DFT results

vdW-DF2 predicts that orthorhombic RuPd2Pt6 (Immm, no. 71) (remark: doubtful: the cells may be in different spin or electronic states, so their differences needn't come from the stated change) has a cell volume per atom of 17 Å^3/atom. PET-OMAD-S (machine-learned potential) gives monoclinic Cd2MgZn3S6 (Pm, no. 6) a cell volume per atom of 22 Å^3/atom. PBEsol predicts that LaYbSeS2 (Cmc21) has a cell volume per atom of 24 Å^3/atom. LDA gives spinel ZnCr2Se4 a cell volume per atom of 20 Å^3/atom. SevenNet-0 (machine-learned potential) predicts that tetragonal ZrNbO4 (I4_1md, no. 109) has a cell volume per atom of 13 Å^3/atom. r2SCAN predicts that Sc3Ir2Cu (P4/mmm) has a cell volume per atom of 17 Å^3/atom. PBEsol gives HfPdNiAl (P63mc) a cell volume per atom of 15 Å^3/atom. r2SCAN gives monoclinic Cd3ZnS3Te (Pm, no. 6) a cell volume per atom of 26 Å^3/atom. HSE06 gives tetragonal CaMgAgInSe4 (I-4, no. 82) a cell volume per atom of 29 Å^3/atom. r²SCAN+D3(BJ) gives monoclinic ordered In0.875Ga0.125Se (Cm, no. 8) a cell volume per atom of 29 Å^3/atom. MACE-MPA-0 (machine-learned potential) gives tetragonal NbNi2 (I4/mmm, no. 139) a cell volume per atom of 13 Å^3/atom. PET-OMAD-S (machine-learned potential) predicts that monoclinic In3P2As (C2, no. 5) has a cell volume per atom of 26 Å^3/atom. r2SCAN predicts that orthorhombic ordered Cd0.75Hg0.25Se (Amm2, no. 38) has a cell volume per atom of 29 Å^3/atom. PBEsol predicts that monoclinic Pd5Ag7 (C2/m, no. 12) has a cell volume per atom of 16 Å^3/atom. HSE06 gives monoclinic GdSbO4 (P2/c, no. 13) a cell volume per atom of 13 Å^3/atom. PET-OMat-S (machine-learned potential) gives monoclinic Ti3RhCo4Ir4 (P2/m, no. 10) a cell volume per atom of 13 Å^3/atom. MACE-MPA-0 (machine-learned potential) gives rhombohedral Cd2HfTiO6 (R3, no. 146) a cell volume per atom of 13 Å^3/atom. r²SCAN+D3(BJ) predicts that 1T-hafnium ditelluride has a cell volume per atom of 31 Å^3/atom. r2SCAN predicts that cubic TiVMoCo (F-43m, no. 216) has a cell volume per atom of 13 Å^3/atom. PBEsol gives Rh6Ni5 (P-1) a cell volume per atom of 12 Å^3/atom. r2SCAN gives Lu4Te3S2O2 (C2) a cell volume per atom of 24 Å^3/atom. HSE06 predicts that hcp In (P63/mmc) has a cell volume per atom of 27 Å^3/atom. As measured, In (I4/mmm) has a volume of 26.02 Å³/atom (diffraction). MS-B86bl predicts that orthorhombic MgZnCd2O4 (Pmmm, no. 47) has a cell volume per atom of 12 Å^3/atom. SevenNet-0 (machine-learned potential) gives La4Ag2As4SO (Cm) a cell volume per atom of 25 Å^3/atom. PBEsol predicts that cubic Cr4Fe8Al3Ga (P-43m, no. 215) (remark: doubtful) has a cell volume per atom of 12 Å^3/atom. MACE-MPA-0 (machine-learned potential) gives Ga4GeSb2Te (I-42m) a cell volume per atom of 29 Å^3/atom. PBEsol predicts that FeCoPt2 (Pmmm) has a cell volume per atom of 13 Å^3/atom. r2SCAN predicts that Mg2ZnCdTe4 (I-4) has a cell volume per atom of 33 Å^3/atom. PBEsol predicts that hexagonal Ti3Co2Li3 (P-62m, no. 189) has a cell volume per atom of 14 Å^3/atom. PBEsol gives Cd4Pt4SiGe3 (Pm) a cell volume per atom of 17 Å^3/atom. rVV10 gives rhombohedral Nb2Mo2O11 (R-3m, no. 166) a cell volume per atom of 16 Å^3/atom. r2SCAN gives rhombohedral PdCoNiRhO6 (R3, no. 146) a cell volume per atom of 10 Å^3/atom.